DFT results

crystal	symmetry	system	theory	remark	result	experiment
NiFe	-	(110)-oriented slab, about 9 Å thick ({100} on the underlying cubic axes), with Al for the outermost Fe	DFT-PBE	-	magnetic moment per atom 0.9 μB/atom	-
Nb3VO8	C222	-	DFT (LDA)	doubtful	ΔE_mix vs. I41/amd NbO2 and I41/amd VO2 -6.123 meV/atom	-
CdGeI4	Pm	isolated sheet, 1 layer	DFT (LDA)	-	cleavage energy Ecl 0.2 J m-2	-
W2MoS4Se2	-	isolated sheet	revTPSS	-	EA 3.8 eV	-
SiGe	Pm	-	DFT-PBE	-	volume 22 Å^3/atom	-
Mg3BN3	P63/mmc	-	DFT-PBE	-	lattice parameter along the a axis 3.563 Å; cell parameter along the c axis 16.14 Å	a = 3.545, c = 16.035 Å (diffraction)
Sc2YGaN4	Pmmm	Va(Ga)^×, 32-atom cell	AM05	doubtful: the moment doesn't fit the electron count, so bands are partly filled on this k-mesh	net μ_spin per cell 0.508 μ_B; highest spin moment of any atom 0.046 μ_B	-
SrSi2	Pnma	neutral Sr vacancy (9-fold site), 24-atom cell, Si-rich	PBE+D4	doubtful: it includes the strain energy of another functional's geometry	E_form 3.6 eV	-
Cd2Hg2SeTe3	R3m	(11-20) facet, 6.9 Å film	DFT-r2SCAN	-	surface energy σ 0.2 J m-2	-
RbFe2As2	I4/mmm	(101) surface, 3.6 Å film	DFT-PBEsol	-	surface energy σ 1.0 J m-2	-
Mo2SSe3	P3m1	In(Mo) (next to 6 Se), under -0.75% of biaxial strain in the (0001) plane, 12.5% In	DFT-HSE06	-	net μ_spin per cell 0.996 μ_B; highest spin moment of any atom 0.119 μ_B	-
sodium peroxide (NaO)	P31m	P(O) (site 1 of 2), 1 in 18	mBJ	-	net μ_spin per cell 1 μ_B; highest spin moment of any atom 0.366 μ_B	-
MoCoSi	F-43m	H(i)^×, 24-atom cell, from the pure elements	DFT-PBE	-	E_form 0.8 eV	-
GaSe	-	Si substituting for Ga in a sheet, under +2% of biaxial strain in its plane, 1 in 18	DFT-HSE06	-	calculated largest energy gap near the Fermi level 2.055 eV; calculated gap between the highest occupied and lowest unoccupied levels 0.000 eV; highest spin moment of any atom 0.080 μ_B	-
delafossite AgInO2	R-3m	neutral F interstitial, 28-atom cell, from the pure elements	PBE+D3(BJ)	doubtful: it includes the strain energy of another functional's geometry	E_form -1.2 eV	-
2H-WSSe	P63mc	P substituting for S, 1 in 8	PBE+D3(BJ)	-	calculated largest energy gap near the Fermi level 0.508 eV; calculated gap between the highest occupied and lowest unoccupied levels 0.000 eV	WSSe (P3m1): optical gap = 1.89 eV (film, 1 layer, 4 K, reflectance contrast and photoluminescence)
GeSi2N4	I41/amd	O(N), 1 in 16	DFT-r2SCAN	-	lattice parameter along the a axis 5.604 Å; cell parameter along the c axis 7.942 Å; ⟨dNN⟩ (dopant site, 4-fold coordination) 1.928 Å; volume change per atom 1.634 %	-
Ti	-	(0001) film, about 9 Å thick, with Ta for the outermost Ti	DFT-PBE	-	work function 5.0 eV	-
1T-HfS2	P-3m1	sheet, 5 layers	DFT-HSE06	-	calculated direct band gap 2.717 eV	-
fluorite cadmium fluoride	-	(111) facet, 15.6 Å film	HSE06@PBE	-	calculated direct band gap 5.457 eV	bulk CdF2 (Fm-3m): smallest direct gap = 8.7 eV
CdHg5Se5S	Pm	-	DFT-PBE	-	calculated bandgap 0.0 eV	-
HfGa2-type TiAl2	-	-	DFT-r2SCAN	-	electronic DOS in a window of about ±0.4 eV centered on the Fermi energy 0.423 states/eV per atom	-
In5P3As2	Cm	(010) surface, 8.6 Å film	PBE+D3(BJ)	-	calculated direct band gap 1.179 eV	In5P3As2 (alloy, F-43m): band gap = 0.93 eV (film, 4 K, photoluminescence)
B1 sodium chloride	-	(110) facet, 8.0 Å film	DFT (LDA)	doubtful: it includes the strain energy of another functional's geometry	surface energy σ 0.4 J m-2	NaCl (Fm-3m): surface energy = 0.3 J/m² (in air, splitting)
Fe5Co	Cmmm	(010) surface, 6.0 Å film	DFT-r2SCAN	doubtful: it includes the strain energy of another functional's geometry	surface energy σ 2.6 J m-2	-
VCrP2Se8	C2	isolated sheet, 1 layer	r2SCAN+rVV10	-	cleavage energy Ecl 0.3 J m-2	-
CoPd	P4/mmm	-	DFT-PBE	doubtful: it includes the strain energy of another functional's geometry	ΔE_mix vs. Fm-3m Pd and Fm-3m Co 77.61 meV/atom	-
InGaSSe	R3m	-	PET-OMat-S+D3(BJ) (machine-learned potential)	-	bulk modulus B 27 GPa	-
AlTaO4	C2/m	-	DFT-PBEsol	-	volume 12 Å^3/atom	volume = 11.73 Å³/atom (diffraction)
Ga2AlAs3	P3m1	(11-20) facet, 10.0 Å film	optB86b-vdW	-	calculated bandgap 0.8 eV	-
Ni3Ga4	C2/m	(001) facet, 13.7 Å film	DFT-PBEsol	-	surface energy σ 1.3 J m-2	-
K3BaSe2Cl	P4/mmm	neutral K interstitial, 28-atom cell, from the pure elements	DFT-r2SCAN	doubtful: it includes the strain energy of another functional's geometry	E_form 1.0 eV	-